Computed values

* Fe2CoMn3 [P2/m], at 12 GPa: DFT (PBEsol) total magnetic moment per atom 0.0 Bohr magnetons per atom
* MnAl [Pm-3m], -0.75% [111] uniaxial strain: DFT (PBEsol) total magnetic moment per atom 0.9 Bohr magnetons per atom
* UCo5Si3 [P4/mmm], ε_biax = +0.75% in the (001) plane: HISS total magnetic moment per atom 1.0 Bohr magnetons per atom
* Pt4CoAl5 [P4/mmm], sheared by +4.5% between the [001] and [100] axes: DFT (PBEsol) total magnetic moment per atom 0.1 Bohr magnetons per atom
* FeCoPt [P63/mmc], at 6 GPa: AM05 total magnetic moment per atom 1.6 Bohr magnetons per atom
* Ni5Si [Cmmm]: DFT (PBEsol) total magnetic moment per atom 0.1 Bohr magnetons per atom
* MnSn6 [Cmcm]: mBEEF total magnetic moment per atom 0.5 Bohr magnetons per atom
* CoPtNi6 [P-6m2]: DFT (PBEsol) total magnetic moment per atom 0.7 Bohr magnetons per atom
* CuV2O6 [P-1], +2% [001] uniaxial strain: PBEsol+SOC total magnetic moment per atom 0.1 Bohr magnetons per atom
* NiLi2CuO4 [P2/m]: hybrid DFT (HSE06) total magnetic moment per atom 0.4 Bohr magnetons per atom
* NaHoS2 [R-3m]: DFT (PBEsol) (remark: not the ground state) total magnetic moment per atom 1.0 Bohr magnetons per atom
* Ta3Co3Cu4 [P3m1]: DFT (PBEsol) total magnetic moment per atom 0.5 Bohr magnetons per atom
* Ta3MoO8 [I4/mmm]: DFT (r2SCAN) (remark: doubtful) total magnetic moment per atom 0.4 Bohr magnetons per atom
* Ti2FeIr2CuGa2 [P-4m2], ε_biax = -1.5% in the (001) plane: vdW-DF-cx total magnetic moment per atom 0.0 Bohr magnetons per atom
* CuGa4MnSe8 [R3m], at the lattice parameters of CuIn4MnSe8: DFT (r2SCAN) total magnetic moment per atom 0.3 Bohr magnetons per atom
* FeGa4Al [I4/mcm], +2% uniaxial strain along [110]: DFT (PBEsol) total magnetic moment per atom 0.1 Bohr magnetons per atom
* Fe5Ni4Si3 [C2/m]: DFT (PBEsol) total magnetic moment per atom 0.8 Bohr magnetons per atom
* Fe3Ni7 [C2/m], ε_biax = +4.5% in the (001) plane: DFT (r2SCAN) total magnetic moment per atom 1.5 Bohr magnetons per atom; vs experimental value: unstrained Fe0.3Ni0.7 (alloy, Fm-3m): saturation moment per atom 1.26 μB (magnetisation)
* TiVMn2S8 [P-1]: rVV10 total magnetic moment per atom 0.6 Bohr magnetons per atom
* Hf2FePb [Cmcm]: DFT (PBEsol) total magnetic moment per atom 0.2 Bohr magnetons per atom
* CaFeAuSi2 [I-4m2]: OFR2 (remark: not the ground state) total magnetic moment per atom 0.4 Bohr magnetons per atom
* CuNb2O6 [C2/m]: PBE0 (remark: not the ground state) total magnetic moment per atom 0.1 Bohr magnetons per atom
* NpMn2Ge2 [I4/mmm]: hybrid DFT (HSE06) (remark: not the ground state) total magnetic moment per atom 2.4 Bohr magnetons per atom
* CuCo2Sn2 [Pmma]: TASK total magnetic moment per atom 0.4 Bohr magnetons per atom
* Li3PrBi2 [P-3m1]: TASK total magnetic moment per atom 0.3 Bohr magnetons per atom
* CaTiH5 [Imma]: hybrid DFT (HSE06) total magnetic moment per atom 0.1 Bohr magnetons per atom
* Fe2CrCSn [P4/mmm], ε_biax = +2% in the (001) plane: r2SCAN+SOC total magnetic moment per atom 1.0 Bohr magnetons per atom
* PbV5Ge6 [C222], at the lattice parameters of PbSi5Ge6: DFT (PBEsol) total magnetic moment per atom 0.7 Bohr magnetons per atom
* FeAu [P4/mmm]: hybrid DFT (HSE06) total magnetic moment per atom 1.6 Bohr magnetons per atom
* Co2Ni3Al3 [Amm2], at p = 10 GPa: BEEF-vdW total magnetic moment per atom 0.1 Bohr magnetons per atom
* CaSc2FeSe6 [R-3]: SCAN total magnetic moment per atom 0.4 Bohr magnetons per atom
* NaUO3 [Pm-3m]: DFT (LDA) total magnetic moment per atom 0.2 Bohr magnetons per atom